Computed values

| formula | space group | system | theory | remark | result | experiment |
|---|---|---|---|---|---|---|
| tetragonal BaMgGa3 | I-4m2, #119 | - | PET-OMAD-S (machine-learned potential) | - | mean atomic volume 23.1 A^3/atom | - |
| rhombohedral Hf2CdC | R-3m, #166 | - | GGA-PBEsol | doubtful | mean Fermi velocity ⟨vF⟩ 4.171 10⁵ m/s | - |
| tetragonal CuGaI4 | I-4, #82 | 2 GPa | HSE | - | mean atomic volume 33.7 A^3/atom | CuGaI4 (I-4) at ambient pressure: volume 35.91 Å³/atom (diffraction) |
| cubic CoAl2 | Fm-3m, #225 | - | GGA-PBEsol | - | ω_max(Γ) of the simulation cell 340.9 cm-1; Poisson's ratio (Hill) 0.323; longitudinal wave velocity of the polycrystalline aggregate 6.724 km/s; transverse sound velocity vt of the polycrystalline aggregate 3.440 km/s; Debye temperature ΘD from the average sound velocity 468.7 K | - |